Computed values

Crystal & Symmetry & Case & Method & Remark & Result & experiment \\
\hline
Ga2AlAs3 & P3m1 & - & PBEsol on HSE06 bands with spin–orbit coupling & - & spherically averaged electron mobility μ_n (300 K) 5786 cm² V⁻¹ s⁻¹; mobility of electrons within the basal plane at T = 300 K 6092 cm² V⁻¹ s⁻¹; μ_e,∥c (300 K) 5175 cm² V⁻¹ s⁻¹; direction-averaged hole drift mobility at 300 K 314.5 cm² V⁻¹ s⁻¹; hole mobility in the ab plane at 300 K 330.7 cm² V⁻¹ s⁻¹; hole mobility along the c axis at 300 K 282.1 cm² V⁻¹ s⁻¹ & - \\
Sc3AlN4 & R-3m & +2% biaxial strain in the (0001) plane & PBEsol on HSE06 bands with spin–orbit coupling & - & spherically averaged electron mobility μ_n (300 K) 595.6 cm² V⁻¹ s⁻¹; electron mobility μ_n (avg. in strained plane, T = 300 K) 609.6 cm² V⁻¹ s⁻¹; electron mobility perpendicular to the strained plane at 300 K 567.8 cm² V⁻¹ s⁻¹; direction-averaged hole drift mobility at 300 K 398.6 cm² V⁻¹ s⁻¹; μ_p (∥ strained plane, avg., 300 K) 294.0 cm² V⁻¹ s⁻¹; hole mobility μ_⊥ at 300 K (perpendicular to the strain plane) 607.9 cm² V⁻¹ s⁻¹ & - \\
AlSiCN & P3m1, #156 & - & PBEsol on HSE06 bands with spin–orbit coupling & - & spherically averaged electron mobility μ_n (300 K) 406.1 cm² V⁻¹ s⁻¹; mobility of electrons within the basal plane at T = 300 K 371.5 cm² V⁻¹ s⁻¹; μ_e,∥c (300 K) 475.2 cm² V⁻¹ s⁻¹; direction-averaged hole drift mobility at 300 K 80.77 cm² V⁻¹ s⁻¹; hole mobility in the ab plane at 300 K 109.9 cm² V⁻¹ s⁻¹ & - \\
ordered Mg₀.₅Zn₀.₅S & R3m, #160 & -1.5% (0001) biaxial strain & PBEsol on HSE06 bands with spin–orbit coupling & - & spherically averaged electron mobility μ_n (300 K) 329.6 cm² V⁻¹ s⁻¹; electron mobility μ_n (avg. in strained plane, T = 300 K) 332.0 cm² V⁻¹ s⁻¹; electron mobility perpendicular to the strained plane at 300 K 324.6 cm² V⁻¹ s⁻¹; direction-averaged hole drift mobility at 300 K 25.13 cm² V⁻¹ s⁻¹; μ_p (∥ strained plane, avg., 300 K) 33.65 cm² V⁻¹ s⁻¹; hole mobility μ_⊥ at 300 K (perpendicular to the strain plane) 8.094 cm² V⁻¹ s⁻¹ & - \\
scandium selenide Sc₂Se₃ & Immm, #71 & - & PBEsol on HSE06 bands with spin–orbit coupling & - & spherically averaged electron mobility μ_n (300 K) 87.47 cm² V⁻¹ s⁻¹; electron mobility parallel to the applied stress at 300 K 37.53 cm² V⁻¹ s⁻¹; average electron mobility perpendicular to the stress at 300 K 112.5 cm² V⁻¹ s⁻¹; direction-averaged hole drift mobility at 300 K 158.0 cm² V⁻¹ s⁻¹; hole mobility parallel to the applied stress at 300 K 138.9 cm² V⁻¹ s⁻¹; μ_p (⊥ stress, avg., 300 K) 167.6 cm² V⁻¹ s⁻¹ & - \\
SiH & P3̄m1, #164 & - & PBEsol on HSE06 bands with spin–orbit coupling & doubtful & spherically averaged electron mobility μ_n (300 K) 188.9 cm² V⁻¹ s⁻¹; mobility of electrons within the basal plane at T = 300 K 263.5 cm² V⁻¹ s⁻¹; μ_e,∥c (300 K) 39.61 cm² V⁻¹ s⁻¹; direction-averaged hole drift mobility at 300 K 150.0 cm² V⁻¹ s⁻¹; hole mobility in the ab plane at 300 K 221.8 cm² V⁻¹ s⁻¹ & - \\
ordered Ga₀.₂₅Al₀.₇₅N & P4̄3m, #215 & -0.75% (111) biaxial strain & PBEsol on HSE06 bands with spin–orbit coupling & - & spherically averaged electron mobility μ_n (300 K) 471.2 cm² V⁻¹ s⁻¹; electron mobility μ_n (avg. in strained plane, T = 300 K) 462.5 cm² V⁻¹ s⁻¹; electron mobility perpendicular to the strained plane at 300 K 488.6 cm² V⁻¹ s⁻¹; μ_p (∥ strained plane, avg., 300 K) 46.73 cm² V⁻¹ s⁻¹ & Ga0.25Al0.75N (alloy, P63mc): electron mobility 24 cm²/(V s) (film, 7.3e+18 carriers per cm³, n-type, Si-doped) \\
beryllium zinc selenide BeZnSe₂ & P4̄m2, #115 & - & PBEsol on HSE06 bands with spin–orbit coupling & doubtful & spherically averaged electron mobility μ_n (300 K) 345.2 cm² V⁻¹ s⁻¹; mobility of electrons within the basal plane at T = 300 K 400.2 cm² V⁻¹ s⁻¹; μ_e,∥c (300 K) 235.3 cm² V⁻¹ s⁻¹; electron mobility parallel to the applied stress at 300 K 235.3 cm² V⁻¹ s⁻¹; average electron mobility perpendicular to the stress at 300 K 400.2 cm² V⁻¹ s⁻¹; direction-averaged hole drift mobility at 300 K 126.4 cm² V⁻¹ s⁻¹ & - \\
Ti-Au-In compound TiAuIn & F4̄3m, #216 & +3% (001) biaxial strain & PBEsol on HSE06 bands with spin–orbit coupling & - & spherically averaged electron mobility μ_n (300 K) 222.8 cm² V⁻¹ s⁻¹; electron mobility μ_n (avg. in strained plane, T = 300 K) 286.2 cm² V⁻¹ s⁻¹; electron mobility perpendicular to the strained plane at 300 K 95.78 cm² V⁻¹ s⁻¹; direction-averaged hole drift mobility at 300 K 59.79 cm² V⁻¹ s⁻¹; μ_p (∥ strained plane, avg., 300 K) 53.69 cm² V⁻¹ s⁻¹; hole mobility μ_⊥ at 300 K (perpendicular to the strain plane) 71.98 cm² V⁻¹ s⁻¹ & - \\
Os-Ga-Al compound OsGaAl & I4mm, #107 & - & PBEsol on HSE06 bands with spin–orbit coupling & - & spherically averaged electron mobility μ_n (300 K) 130.6 cm² V⁻¹ s⁻¹; mobility of electrons within the basal plane at T = 300 K 104.8 cm² V⁻¹ s⁻¹; μ_e,∥c (300 K) 182.3 cm² V⁻¹ s⁻¹; direction-averaged hole drift mobility at 300 K 586.7 cm² V⁻¹ s⁻¹; hole mobility in the ab plane at 300 K 440.8 cm² V⁻¹ s⁻¹; hole mobility along the c axis at 300 K 878.4 cm² V⁻¹ s⁻¹ & - \\
B2AlP2As & I-4m2 & - & PBEsol on HSE06 bands with spin–orbit coupling & - & spherically averaged electron mobility μ_n (300 K) 530.0 cm² V⁻¹ s⁻¹; mobility of electrons within the basal plane at T = 300 K 469.8 cm² V⁻¹ s⁻¹; μ_e,∥c (300 K) 650.5 cm² V⁻¹ s⁻¹; direction-averaged hole drift mobility at 300 K 1034 cm² V⁻¹ s⁻¹; hole mobility in the ab plane at 300 K 1059 cm² V⁻¹ s⁻¹; hole mobility along the c axis at 300 K 984.8 cm² V⁻¹ s⁻¹ & - \\
ZrS2 & R-3m & +1.5% biaxial strain in the (0001) plane & PBEsol on HSE06 bands with spin–orbit coupling & - & spherically averaged electron mobility μ_n (300 K) 44.94 cm² V⁻¹ s⁻¹; electron mobility μ_n (avg. in strained plane, T = 300 K) 50.79 cm² V⁻¹ s⁻¹; electron mobility perpendicular to the strained plane at 300 K 33.23 cm² V⁻¹ s⁻¹; direction-averaged hole drift mobility at 300 K 20.15 cm² V⁻¹ s⁻¹; μ_p (∥ strained plane, avg., 300 K) 10.09 cm² V⁻¹ s⁻¹; hole mobility μ_⊥ at 300 K (perpendicular to the strain plane) 40.28 cm² V⁻¹ s⁻¹ & ZrS2 (C6 (CdI2 type), P-3m1): electron mobility 4.3 cm²/(V s) (single crystal, 1.1e+18 carriers per cm³, in the basal plane, 298 K, Hall mobility, n-type) \\
ScAl3N4 & Amm2 & -2.4% uniaxial strain along [010] & PBEsol on HSE06 bands with spin–orbit coupling & - & spherically averaged electron mobility μ_n (300 K) 406.9 cm² V⁻¹ s⁻¹; electron mobility parallel to the applied stress at 300 K 435.2 cm² V⁻¹ s⁻¹; average electron mobility perpendicular to the stress at 300 K 392.8 cm² V⁻¹ s⁻¹ & - \\
ordered Mg₀.₅Hg₀.₅O & R3̄m, #166 & under uniaxial strain of +1.2% in the [0001] direction & PBEsol on HSE06 bands with spin–orbit coupling & - & spherically averaged electron mobility μ_n (300 K) 129.0 cm² V⁻¹ s⁻¹; electron mobility parallel to the applied stress at 300 K 64.06 cm² V⁻¹ s⁻¹; average electron mobility perpendicular to the stress at 300 K 161.4 cm² V⁻¹ s⁻¹ & - \\
magnesium hafnium nitride MgHfN₂ & R3̄m, #166 & under uniaxial strain of -1.5% in the [0001] direction & PBEsol on HSE06 bands with spin–orbit coupling & - & spherically averaged electron mobility μ_n (300 K) 299.7 cm² V⁻¹ s⁻¹; electron mobility parallel to the applied stress at 300 K 291.0 cm² V⁻¹ s⁻¹; average electron mobility perpendicular to the stress at 300 K 304.1 cm² V⁻¹ s⁻¹; direction-averaged hole drift mobility at 300 K 51.33 cm² V⁻¹ s⁻¹; hole mobility parallel to the applied stress at 300 K 89.44 cm² V⁻¹ s⁻¹; μ_p (⊥ stress, avg., 300 K) 32.27 cm² V⁻¹ s⁻¹ & - \\
HfZrN₂O & I4mm, #107 & under uniaxial strain of +0.5% in the [110] direction & PBEsol on HSE06 bands with spin–orbit coupling & - & spherically averaged electron mobility μ_n (300 K) 182.2 cm² V⁻¹ s⁻¹; electron mobility parallel to the applied stress at 300 K 270.8 cm² V⁻¹ s⁻¹; average electron mobility perpendicular to the stress at 300 K 137.9 cm² V⁻¹ s⁻¹ & - \\
CuAu-ordered Ga₀.₅Al₀.₅N & P4̄m2, #115 & - & PBEsol on HSE06 bands with spin–orbit coupling & - & spherically averaged electron mobility μ_n (300 K) 1102 cm² V⁻¹ s⁻¹; mobility of electrons within the basal plane at T = 300 K 1180 cm² V⁻¹ s⁻¹; μ_e,∥c (300 K) 945.8 cm² V⁻¹ s⁻¹; direction-averaged hole drift mobility at 300 K 69.30 cm² V⁻¹ s⁻¹; hole mobility in the ab plane at 300 K 73.76 cm² V⁻¹ s⁻¹; hole mobility along the c axis at 300 K 60.36 cm² V⁻¹ s⁻¹ & Ga0.5Al0.5N (alloy, P63mc): electron mobility 74 cm²/(V s) (film, 4.4e+18 carriers per cm³, n-type, Si-In co-doped), electron mobility 33.6 cm²/(V s) (film, doped, 1.4e+18 carriers per cm³, 295 K, Hall mobility, van der Pauw Hall effect); Ga0.5Al0.5N (alloy, wurtzite, P63mc): hole mobility 2.7 cm²/(V s) (film, 2.2e+17 carriers per cm³, p-type, Mg-doped, on AlN/sapphire template) \\
4H-SiC & - & under uniaxial strain of +1.6% in the [112̄0] direction & PBEsol on HSE06 bands with spin–orbit coupling & - & spherically averaged electron mobility μ_n (300 K) 1068 cm² V⁻¹ s⁻¹; electron mobility parallel to the applied stress at 300 K 2020 cm² V⁻¹ s⁻¹; average electron mobility perpendicular to the stress at 300 K 591.3 cm² V⁻¹ s⁻¹; direction-averaged hole drift mobility at 300 K 272.3 cm² V⁻¹ s⁻¹; hole mobility parallel to the applied stress at 300 K 147.8 cm² V⁻¹ s⁻¹; μ_p (⊥ stress, avg., 300 K) 334.6 cm² V⁻¹ s⁻¹ & SiC (4H, P63mc): electron mobility 400 cm²/(V s) (1e+18 carriers per cm³, approximate value); unstrained SiC (4H, P63mc): hole mobility 115 cm²/(V s) \\
Ge₂Si & I4̄m2, #119 & strained +1.5% in shear between [001] and [110] & PBEsol on HSE06 bands with spin–orbit coupling & doubtful & spherically averaged electron mobility μ_n (300 K) 889.6 cm² V⁻¹ s⁻¹ & - \\
tungsten telluride WTe₂ & R3m, #160 & +3% (0001) biaxial strain & PBEsol on HSE06 bands with spin–orbit coupling & doubtful & spherically averaged electron mobility μ_n (300 K) 196.6 cm² V⁻¹ s⁻¹; electron mobility μ_n (avg. in strained plane, T = 300 K) 294.8 cm² V⁻¹ s⁻¹; electron mobility perpendicular to the strained plane at 300 K 0.138 cm² V⁻¹ s⁻¹; direction-averaged hole drift mobility at 300 K 148.4 cm² V⁻¹ s⁻¹; μ_p (∥ strained plane, avg., 300 K) 198.6 cm² V⁻¹ s⁻¹; hole mobility μ_⊥ at 300 K (perpendicular to the strain plane) 48.00 cm² V⁻¹ s⁻¹ & - \\
Li2Sr2PAs & P-6m2 & - & PBEsol on HSE06 bands with spin–orbit coupling & - & spherically averaged electron mobility μ_n (300 K) 50.70 cm² V⁻¹ s⁻¹; mobility of electrons within the basal plane at T = 300 K 61.05 cm² V⁻¹ s⁻¹; μ_e,∥c (300 K) 29.99 cm² V⁻¹ s⁻¹; direction-averaged hole drift mobility at 300 K 72.00 cm² V⁻¹ s⁻¹; hole mobility in the ab plane at 300 K 80.62 cm² V⁻¹ s⁻¹; hole mobility along the c axis at 300 K 54.78 cm² V⁻¹ s⁻¹ & - \\
Mg3HgS4 & P-43m & -0.75% uniaxial strain along [001] & PBEsol on HSE06 bands with spin–orbit coupling & - & spherically averaged electron mobility μ_n (300 K) 195.4 cm² V⁻¹ s⁻¹; electron mobility parallel to the applied stress at 300 K 195.0 cm² V⁻¹ s⁻¹; average electron mobility perpendicular to the stress at 300 K 195.6 cm² V⁻¹ s⁻¹ & - \\
zinc-blende BeSe & F-43m & - & PBEsol on HSE06 bands with spin–orbit coupling & - & spherically averaged electron mobility μ_n (300 K) 479.1 cm² V⁻¹ s⁻¹; direction-averaged hole drift mobility at 300 K 238.3 cm² V⁻¹ s⁻¹ & - \\
HfAuAl & F-43m & +0.5% biaxial strain in the (001) plane & PBEsol on HSE06 bands with spin–orbit coupling & - & spherically averaged electron mobility μ_n (300 K) 363.1 cm² V⁻¹ s⁻¹; electron mobility μ_n (avg. in strained plane, T = 300 K) 372.8 cm² V⁻¹ s⁻¹; electron mobility perpendicular to the strained plane at 300 K 343.6 cm² V⁻¹ s⁻¹ & - \\